DFT results

* NiCoF6 (R-3): r2SCAN+U net magnetization 0.38 Bohr magnetons per atom
* Ba5Mo2Tc2O15 (P6_3mc): r2SCAN+U theoretical energy band gap 1.13 eV
* Na2CuMgF7 (Imma): r²SCAN maximum magnetic moment on an individual atom 1.19 μB, μ0M 0.00 T, energy of the lowest non-ferromagnetic order relative to the ferromagnetic state -83 meV per magnetic atom
* PbMn2O3 (C2/c): r2SCAN+U E_form -1.68 eV/atom
* BaTa2O6 (P6_3/mcm): G0W0 with spin-orbit coupling theoretical energy band gap 6.48 eV; vs measured: BaTa2O6 (orthorhombic): band gap = 4.1 eV
* SiO2 (Pn-3m): r2SCAN0 theoretical minimum direct band gap 9.06 eV, mass density 3.78 g/cm3; vs measured: SiO2 (P42/mnm): optical gap = 8.75 eV (single crystal, 290 K, optical absorption threshold); SiO2 (phase not stated): density = 2.65 g/cm³ (crystalline)
* CuNiO2 (P2_1/m): r²SCAN mass density 6.74 g/cm3, formation energy ΔEcp relative to the most competing phases 50 meV atom⁻¹, E_coh per atom 4.48 eV/atom
* Rb2Eu2OTe2 (I4/mmm): r2SCAN+rVV10 theoretical energy band gap 0.00 eV
* SrNi5Sn3 (Cmcm): r²SCAN net magnetization 0.00 Bohr magnetons per atom
* Ti3Ni3Sb4 (I-43d): r2SCAN+rVV10 atomic volume 17.3 Å^3/atom
* BaAu2S2 (I4/mmm): HSEsol atomic volume 21.6 Å^3/atom; vs measured: BaAu2S2 (I41/amd): volume = 26.10 Å³/atom (293 K, diffraction)
* V5Co2B12 (Immm): GGA-PBE mass density 5.61 g/cm3, formation energy ΔEcp relative to the most competing phases -1 meV atom⁻¹, E_coh per atom 6.57 eV/atom, N(EF) 0.40 per eV per atom
* CsKSnTe3 (Cmcm): GGA-PBE E_form -0.69 eV/atom
* NZP-type NaZr2(AsO4)3: r²SCAN theoretical energy band gap 4.74 eV
* BiHgO2I (C2/c): HSE theoretical minimum direct band gap 2.46 eV
* CsNaBa2U2O9 (P-3m1): r²SCAN net magnetization 0.00 Bohr magnetons per atom
* Cu2BeGeTe4 (I-4): HSE theoretical minimum direct band gap 1.02 eV
* orthorhombic ZnSnN2 (Pna21): r²SCAN high-frequency dielectric constant ε∞ (r2SCAN) 7.52
* Gd3Sn (Pm-3m): r²SCAN bulk modulus K 52 GPa
* Cs5Rb2Ni2F11 (I4mm): r²SCAN net magnetization 0.00 Bohr magnetons per atom
* EuTl3 (Pm-3m): r²SCAN net magnetization 0.00 Bohr magnetons per atom
* KN3 (P3121): HSE E_form -0.04 eV/atom; vs measured: KN3 (I4/mcm): formation enthalpy = -1.4 kJ/mol, or -0.00363 eV/atom (298 K)
* GdVN2S (Cmcm): GGA-PBE net magnetization 1.35 Bohr magnetons per atom
* WCrReP (I-42m): r²SCAN atomic volume 13.6 Å^3/atom